Computed values

The neutral In self-interstitial in rhombohedral ordered In0.5Al0.5N [#160] (28-atom simulation cell, with respect to the elemental phases) was studied in DFT (LDA) (remark: doubtful: it includes the strain energy of another functional's geometry), where its formation energy equals 6.03 eV.
A sheet of BAs [P63/mmc] (1 layer) was studied in DFT (LDA), where its electron affinity equals 4.38 eV.
Within PBE0@PBE, α-GeSe [#62] is found to have a computed band gap of 1.73 eV. Experimentally, it has a band gap of 1.0 eV (single crystal, optical absorption).
Within MACE-MPA-0+D3(BJ) (machine-learned potential), the rhombohedral ordered AlP0.4As0.6 (11-20) surface [#160] (d_slab = 4.0 Å) is found to have a surface energy of 0.89 J/m2.
Within revPBE+D3(BJ), a two-dimensional (2D) nanosheet of BiSbTe3 is found to have a computed widest gap near the Fermi level of 0.928 eV and a computed gap between filled and empty levels of 0.928 eV.
A neutral Hf vacancy (next to 6 N) in Hf2TiCN2 [P3m1] (24-atom cell, from the pure elements) was studied in PET-MAD-S 1.6 (machine-learned potential), where its formation energy equals 3.16 eV.
cubic ordered BeSe0.75S0.25 [#215] was studied in DFT (r2SCAN), where its computed widest gap near the Fermi level equals 3.054 eV and its computed gap between filled and empty levels equals 3.054 eV.
Within HSE06@PBE, the hexagonal Al2CO (11-20) surface [#187] (d_slab = 5.2 Å) is found to have an ionization energy of 5.39 eV.
A two-dimensional (2D) nanosheet of 4H-SnSe2 (1-layer-thick film) was studied in PET-MAD-S 1.6+D3(BJ) (machine-learned potential), where its cleavage energy equals 0.30 J/m2.
Within PET-OMAD-S (machine-learned potential), 4H-Cu [#194] is found to have a volume of 11.3 Å³/atom. As measured, Cu (Fm-3m) has a volume of 11.81 Å³/atom (diffraction).
Within rVV10, As substituting for Ge (next to 1 Pb and 3 Si) in PbSi2Ge3 [P3m1] (under +0.75% of biaxial strain in the (0001) plane ({111} on the underlying cubic axes), 1 in 12) is found to have a density of states within about 0.4 eV of the Fermi level of 0.272 states/eV per atom.
Sb replacing Sn in trigonal TiSnS4 [#156] (sublattice concentration 1/4) was studied in PBE+D3(BJ), where its lattice constant a equals 3.534 Å, its lattice constant c equals 11.44 Å, its mean distance from the doped site to its 6 nearest neighbours equals 2.577 Å and its change in volume per atom equals -0.224 %.